First-principles data

Task: estimate the r²SCAN result for bismuth tantalate (BiTaO$_4$) [Pnc2, No. 30].
Answer: V/N 13.7 Å³ per atom
Experiment gives BiTaO4 (Pnna) a volume of 13.72 Å³/atom (diffraction).

Task: estimate the r²SCAN result for Ag$_2$CuSbS$_4$ [I-42m, No. 121].
Answer: V/N 22.4 Å³ per atom

Task: estimate the r²SCAN result for InCr$_3$S$_5$ [C2/m, No. 12].
Answer: V/N 19.1 Å³ per atom

Q: What does r²SCAN give for europium aluminum borate (EuAl$_3$(BO$_3$)$_4$) [C2, No. 5]?
A: The V/N is 9.1 Å³ per atom.

Q: What does r²SCAN give for SrRu$_2$P$_2$ [I4/mmm, No. 139]?
A: The V/N is 18.4 Å³ per atom.

Task: estimate the r²SCAN+U result for spinel CdCr2O4 [Fd-3m].
Answer: V/N 11.5 Å³ per atom
When CdCr2O4 (Fd-3m) is measured, the volume is 11.34 Å³/atom (diffraction).

Task: estimate the r²SCAN result for RbScS$_2$ [R-3m, No. 166].
Answer: V/N 24.4 Å³ per atom
In the lab, RbScS2 (R-3m) shows a volume of 23.98 Å³/atom (293 K, diffraction).

Q: What does r²SCAN+U give for Sr$_4$FeSbO$_8$ [Cmmm, No. 65]?
A: The V/N is 14.1 Å³ per atom.

Task: estimate the r²SCAN result for CrBAsO [Pmc2$_1$, No. 26].
Answer: V/N 12.1 Å³ per atom

Q: What does r²SCAN give for Ba$_3$AgPdO$_6$ [R-3c, No. 167]?
A: The V/N is 16.0 Å³ per atom.

Q: What does r²SCAN give for RhAsS [Pca2$_1$, No. 29]?
A: The V/N is 16.3 Å³ per atom.

Task: estimate the r²SCAN result for SrSnSi$_3$O$_9$ [P-6c2, No. 188].
Answer: V/N 13.4 Å³ per atom